Compound, Symmetry, System, Theory, Calculated band-gap energy [eV], measured
Ni5Pd4Fe2Mn, Pmm2, +2.4% biaxial strain in the (100) plane, LDA, 0.00, -
GaIn7TeSe7, P3m1, +1.5% shear strain between [11-20] and [1-100], HSE06@PBE, 0.63, -
ZnBi3N, Pm-3m, -, HSEsol, 0.00, -
BiSbSe3, -, sheet, GGA-PBE, 0.62, -
SnTiPb2O6, Pmm2, -, HSE, 3.47, -
TaNO, C2/m, -, GGA-PBE, 2.34, "optical gap = 2.15 eV (roughly, at an unstated temperature)"
RbHg2AsSe, I-4m2, -, BLYP, 0.00, -
Zn2NiPd, Pmmm, -, GGA-PBE, 0.00, -